DFT results

Compound & Symmetry & System & Functional & Remark & Result & experimental value \\
\hline
Mn$_{2}$Nb$_{2}$O$_{7}$ & #12 & - & PBEsol & not the ground state & bulk modulus 105 GPa & - \\
2H-gallium(III) arsenide & - & (10$\bar{1}$0) surface plane, film thickness 13.9 Å & PBEsol & - & surface energy 0.6 J/m2 & GaAs (zinc-blende, F-43m): surface energy 0.86 J/m² ((110) face) \\
rhombohedral GaAlIn2O6 & R3 & - & PBE & - & energy of formation -1.9 eV/atom & - \\
AlAs$_{2}$In$_{2}$Sb & #44 & (100) surface plane, film thickness 8.7 Å & PBE & - & electron affinity 4.0 eV & - \\
CsCl-type cobalt aluminide & - & substitutional Ru impurity at the Co site (Ru$_\text{Co}$), 25% Ru substitution & rev-vdW-DF2 & doubtful: the average over energy may be far from the value at the Fermi level itself, and can even change the other way & density of states within about 0.4 eV of the Fermi level 0.361 states/eV per atom & - \\
Ga$_{2}$InSSe$_{2}$ & #8 & free-standing 2D crystal, layer count 1 & PBE+D3(BJ) & - & mean electron mass 0.20 m_e & - \\
HfSSe & #10 & free-standing 2D crystal, 3-layer slab & PBE & - & calculated smallest direct gap 0.511 eV & - \\
hexagonal zinc(II) sulfide & - & (10$\bar{1}$0) surface plane, film thickness 6.6 Å & PBE0@PBE & - & calculated smallest direct gap 4.335 eV & bulk ZnS (2H, P63mc): band gap 3.91 eV (2 K, gap at Gamma) \\
ordered Ga$_{0.5}$Al$_{0.5}$N & #8 & (010) surface plane, film thickness 7.9 Å & HSE06@PBE & - & electron affinity 3.2 eV & - \\
ordered Hf$_{0.5}$Ti$_{0.5}$O$_{2}$ & #119 & (100) surface plane, film thickness 3.9 Å & LDA & - & electron affinity 3.8 eV & - \\
Ta2O5 & C2/m & Sn substituting for Ta, 25% Sn & r2SCAN & - & lattice constant a 9.224 Å; lattice constant b 6.552 Å; lattice constant c 6.552 Å; mean distance from the doped site to its 5 nearest neighbours 1.996 Å; change in volume per atom 13.65 % & - \\
matlockite (ClFPb) & - & (100) surface plane, film thickness 6.1 Å & HSE06 & - & calculated band gap 4.4 eV & bulk ClFPb (P4/nmm): band gap 5.2 eV (single crystal, reflection spectroscopy) \\
pyrite-type rhodium ditelluride & - & neutral Rh vacancy (V$_\text{Rh}$), 24-atom supercell & PBEsol & - & density of states within about 0.4 eV of the Fermi level 0.513 states/eV per atom & - \\
manganese(II) telluride (MnTe) & #63 & substitutional I impurity at the Te site (I$_\text{Te}$), site fraction 1/16 & HSE06 & - & net spin moment of the cell 0.000 μB; largest spin moment on one atom 4.348 μB & - \\
V3Si4As2 & C222 & (001) surface, 19.3 Å film & PBEsol & - & density of states within about 0.2 eV of the Fermi level 0.516 states/eV per atom & - \\
ordered Ta$_{0.5}$Nb$_{0.5}$ & #67 & - & optB88-vdW & doubtful: it includes the strain energy of another functional's geometry & energy of formation 0.0 eV/atom & - \\
GaIn$_{3}$Se$_{3}$Te & #156 & - & r2SCAN+D3(BJ) & - & lattice constant a 8.062 Å; lattice constant c 16.96 Å & - \\
GaInO$_{3}$ & #8 & - & PBEsol & - & energy of formation -1.7 eV/atom & - \\
ordered GaSe$_{0.625}$S$_{0.375}$ & - & free-standing 2D crystal & MS2 & - & mean electron mass 0.36 m_e & - \\
Al$_{4}$BaGe$_{4}$Zr & #10 & substitutional In impurity at the Ge site (In$_\text{Ge}$) (4-fold site), 25% In substitution & PBE & - & lattice constant a 7.161 Å; lattice constant b 4.348 Å; mean distance from the doped site to its 4 nearest neighbours 2.731 Å; change in volume per atom 4.702 % & - \\
ZrMo2S6 & Cm & - & PBE+D3(BJ) & - & energy of formation -1.1 eV/atom & - \\
L12 PdCu3 & Pm-3m & (111) surface, 8.6 Å film & PBE & - & density of states within about 0.2 eV of the Fermi level 0.353 states/eV per atom & - \\
CoNiGeSi & P21/m & (001) surface, 17.6 Å film & PBE & doubtful: it includes the strain energy of another functional's geometry & surface energy 1.7 J/m2 & - \\
ZrPdSn & F-43m & (110) surface, 6.7 Å film & PBEsol & - & calculated band gap 0.0 eV & - \\
Hf$_{2}$O$_{8}$SiTi & #119 & - & PET-OMat-S (machine-learned potential) & - & volume 12 Å³/atom & - \\
NaCl-type terbium mononitride & - & - & PET-OMat-S (machine-learned potential) & - & energy of formation -1.7 eV/atom & formation enthalpy -350 kJ/mol (powder, 298 K, oxide melt solution calorimetry) \\
BGaSb$_{2}$ & #156 & (11$\bar{2}$0) surface plane, film thickness 7.9 Å & optB88-vdW & - & ionization energy 4.7 eV & - \\
NbSi$_{4}$Ti & #22 & - & PET-OMAD-S (machine-learned potential) & - & shear modulus (Hill average) 111.8 GPa; Young's modulus (Hill average) 268.2 GPa & - \\
MnP-type palladium monosilicide & #62 & (100) surface plane, film thickness 11.2 Å & PBE & - & surface energy 1.5 J/m2 & - \\
ordered Sn$_{0.5}$Ge$_{0.25}$Si$_{0.25}$ & #160 & (11$\bar{2}$0) surface plane, 8.6 Å film with H-terminated surfaces & HSEsol & - & electron affinity 3.4 eV & - \\
CsCl-type GaIr & - & (110) surface plane, film thickness 10.8 Å & r2SCAN & doubtful: it includes the strain energy of another functional's geometry & surface energy 1.3 J/m2 & - \\
iron monoantimonide (FeSb) & #194 & (11$\bar{2}$0) surface plane, film thickness 4.0 Å & PBE & - & calculated band gap 0.0 eV & - \\